Simulation summary

hexagonal CoSi₂ [P6/mmm, no. 191] | WC (remark: doubtful) | highest spin magnetic moment among all atomic sites 0.001 Bohr magnetons
orthorhombic AgCrSi [Pnma, no. 62] | PBE | highest spin magnetic moment among all atomic sites 3.010 Bohr magnetons
Ge2VBiS5 [P3m1], at 3 GPa | rVV10 | highest spin magnetic moment among all atomic sites 1.785 Bohr magnetons
monoclinic CoRuBi₂O₆ [C2/m, no. 12], at 3 GPa | HSE06 (remark: doubtful) | highest spin magnetic moment among all atomic sites 2.578 Bohr magnetons
corundum V2O3 [R-3c] | RPBE | highest spin magnetic moment among all atomic sites 1.033 Bohr magnetons [experimental value: ordered moment = 1.2 μB (for V)]
rhombohedral Mn₃TiY₄O₁₄ [R3̄m, no. 166] | r²SCAN | highest spin magnetic moment among all atomic sites 2.960 Bohr magnetons
triclinic CoAgKO₂ [P1̄, no. 2] | r²SCAN | highest spin magnetic moment among all atomic sites 2.790 Bohr magnetons
spinel Ni₂GeO₄ | PBEsol0 | highest spin magnetic moment among all atomic sites 1.700 Bohr magnetons [experimental value: ordered moment = 2.2 μB (spinel, for Ni, neutron diffraction)]
monoclinic MnCaO₂ [C2/m, no. 12], biaxially strained by -1.6% in the (001) plane | PBE | highest spin magnetic moment among all atomic sites 4.411 Bohr magnetons | strain energy per atom 5.415 meV/atom | average in-plane stress (σ_xx + σ_yy)/2 (tensile > 0) -4.176 GPa
orthorhombic MnEuSi [Pnma, no. 62] | PBE+U | highest spin magnetic moment among all atomic sites 6.720 Bohr magnetons
monoclinic VHfSe₄ [Pc, no. 7] | HSEsol | highest spin magnetic moment among all atomic sites 1.865 Bohr magnetons
monoclinic W₃Ni₄FeO₁₆ [C2, no. 5] | r²SCAN | highest spin magnetic moment among all atomic sites 2.520 Bohr magnetons
tetragonal MnO₂ [P4₂nm, no. 102], biaxially strained by -1.5% in the (001) plane | PBEsol+U | highest spin magnetic moment among all atomic sites 2.971 Bohr magnetons [experimental value: unstrained MnO2 (P42/mnm): ordered moment = 2.34 μB (for Mn)]
calcite-type MnCO₃ | PBE+U | highest spin magnetic moment among all atomic sites 4.616 Bohr magnetons [experimental value: ordered moment = 5 μB (calcite, for Mn)]
monoclinic MnHgTe₂ [Cm, no. 8], using the CdMnTe₂ cell parameters | WC | highest spin magnetic moment among all atomic sites 3.987 Bohr magnetons
rhombohedral HfFe₂BaO₆ [R3, no. 146] | r²SCAN | highest spin magnetic moment among all atomic sites 3.941 Bohr magnetons
orthorhombic VO₂ [Pmc2₁, no. 26] | revTPSS (remark: not the ground state) | highest spin magnetic moment among all atomic sites 0.918 Bohr magnetons
rhombohedral NbMn₃AgO₆ [R3̄c, no. 167] | r²SCAN | highest spin magnetic moment among all atomic sites 4.500 Bohr magnetons
cubic Fe₁₈Mn₄MoB₆ [F4̄3m, no. 216] | PBE | highest spin magnetic moment among all atomic sites 2.390 Bohr magnetons
Mn3NF12 [Im-3m] | PBE+U | highest spin magnetic moment among all atomic sites 3.920 Bohr magnetons
monoclinic VHg₂MnF₁₀ [P2₁/c, no. 14] | PBE+U | highest spin magnetic moment among all atomic sites 3.860 Bohr magnetons
tetragonal Mn₁₆V₁₂Sr [I4̄2m, no. 121] | PBE | highest spin magnetic moment among all atomic sites 3.070 Bohr magnetons
tetragonal CoSr₃O₄F [I4/mcm, no. 140] | r²SCAN | highest spin magnetic moment among all atomic sites 2.900 Bohr magnetons
rhombohedral VTi₃O₆ [R3, no. 146], uniaxial [112̄0] strain of +1.5% | PBEsol | highest spin magnetic moment among all atomic sites 1.591 Bohr magnetons | strain energy per atom 1.392 meV/atom | uniaxial stress σ (positive in tension) 3.192 GPa
trigonal Mn₃CdS₄ [P3̄m1, no. 164], at 1.5 GPa | r2SCAN+rVV10 | highest spin magnetic moment among all atomic sites 4.323 Bohr magnetons
B2 CoFe [Pm3̄m, no. 221] | PBE | highest spin magnetic moment among all atomic sites 2.769 Bohr magnetons | Drude ħω_p (rms average over x, y and z) 6.404 eV | (ρλ)_avg over directions 7.532 10⁻¹⁶ Ω m² | isotropic Poisson ratio (VRH) 0.293 | longitudinal acoustic velocity (polycrystalline average) 6.155 km/s | polycrystalline shear wave velocity 3.333 km/s [experimental value: ordered moment = 3 μB (CuZn type, for Fe, ordered state)]
monoclinic ZnMnSe₂ [Cm, no. 8] | PBEsol | highest spin magnetic moment among all atomic sites 3.971 Bohr magnetons
cubic MnSrO₃ [Pm3̄m, no. 221] | WC | highest spin magnetic moment among all atomic sites 2.433 Bohr magnetons [experimental value: ordered moment = 2.6 μB (for Mn, 77 K, neutron diffraction)]
orthorhombic MnCdCsF₆ [Imma, no. 74] | PBE+U | highest spin magnetic moment among all atomic sites 3.810 Bohr magnetons
hexagonal Co₆LiGe₆ [P6/mmm, no. 191] | PBE | highest spin magnetic moment among all atomic sites 0.000 Bohr magnetons
monoclinic NiPS₃ [C2/m, no. 12], +3% (001) biaxial strain, out-of-plane dimension fixed | vdW-DF-cx | highest spin magnetic moment among all atomic sites 1.045 Bohr magnetons [experimental value: unstrained NiPS3 (monoclinic layered honeycomb, C2/m): ordered moment = 1.05 μB (for Ni, quoted from earlier experiment)]
trigonal Cu₅CdO₆ [P3m1, no. 156], using the MgCu₅O₆ cell parameters | PBE (remark: doubtful) | highest spin magnetic moment among all atomic sites 0.281 Bohr magnetons